Simulation summary

formula & symmetry & case & functional & remark & result & experiment \\
\hline
intermetallic CaCd & No. 221 & lattice fixed to that of SrCd & MACE-MPA-0 (machine-learned potential) & without LO-TO splitting & top zone-centre optical mode 92 cm^-1 & - \\
B2 ruthenium monoaluminide & No. 221 & - & DFT (LDA) & without LO-TO splitting & top zone-centre optical mode 327 cm^-1 & - \\
gallium indium arsenide (Ga$_{5}$InAs$_{6}$) & No. 156 & - & DFT-r2SCAN & - & cell volume per atom 23.7 Å^3/atom & - \\
boron orthophosphate (BPO$_{4}$) & No. 23 & uniaxial strain ∥ [100]: +3%, transverse dimensions constant & rSCAN & - & calculated minimum direct band gap 6.536 eV & - \\
indium gallium arsenide (InGa$_{2}$As$_{3}$) & No. 119 & +1.6% biaxial strain parallel to (001) & CHGNet 0.3.0 (machine-learned potential) & - & E$_{strain}$ 1.153 meV atom⁻¹; average in-plane stress (tensile positive) 0.479 GPa & - \\
BaSrZrPbO$_{6}$ & No. 47 & - & DFT-r2SCAN & - & cell volume per atom 14.9 Å^3/atom & - \\
Ga3O4Cl & P4/mmm & - & MACE-MPA-0 (machine-learned potential) & without LO-TO splitting & top zone-centre optical mode 689 cm^-1 & - \\
MnFe4 & I4/mmm & +2% biaxial strain in the (001) plane, other dimensions held & DFT-PBE & doubtful & average nearest-neighbor distance 2.495 Å; minimum distance from Mn to its nearest neighbors 2.495 Å; longest Mn bond length in the first coordination shell 2.515 Å & - \\
gallium yttrium antimonide (GaYSb$_{2}$) & No. 156 & - & DFT (LDA) & - & m$_{e}$* 0.05 m_e & - \\
GaAl$_{2}$Sb$_{2}$As & No. 156 & +3% biaxial strain parallel to (10$\bar{1}$0) & PET-OMAD-S (machine-learned potential) & - & lowest zone-center optical phonon frequency (negative if imaginary) 45.19 cm^-1 & - \\
tetragonal strontium titanium trioxide & - & -1% biaxial strain parallel to (001) & rigid-ion Morse (force field) & doubtful & cell volume per atom 12.0 Å^3/atom & unstrained SrTiO3 (I4/mcm): volume 11.84 Å³/atom (diffraction) \\
ruthenium cobalt silicide (RuCoSi$_{4}$) & No. 166 & pressure: 6 GPa & MACE-MPA-0 (machine-learned potential) & doubtful: it relaxed to a cell whose proportions differ from the given one's by over 8% & cell volume per atom 13.6 Å^3/atom & - \\
iridium nickel germanide (Ir$_{4}$Ni$_{2}$Ge$_{3}$) & No. 38 & - & DFT-PBEsol & - & density 15.17 g cm⁻³; average nearest-neighbor distance 2.482 Å; unit cell dimension a 2.807 Å; b-axis lattice constant 12.13 Å; lattice parameter c 7.097 Å; average distance from the Ir site to the atoms in its nearest-neighbour shell 2.658 Å & - \\
B$_{6}$AsSb$_{5}$ & No. 8 & - & MACE-MPA-0 (machine-learned potential) & without LO-TO splitting & top zone-centre optical mode 487 cm^-1 & - \\
melilite-type Na$_{2}$ZnV$_{2}$O$_{7}$ & - & - & DFT-r2SCAN & - & largest atomic spin magnetic moment 0.000 μB & - \\
hafnium zirconium titanium nitride (HfZrTiN$_{3}$) & No. 156 & -1.2% biaxial strain parallel to (0001) & DFT-r2SCAN & - & cell volume per atom 10.9 Å^3/atom & - \\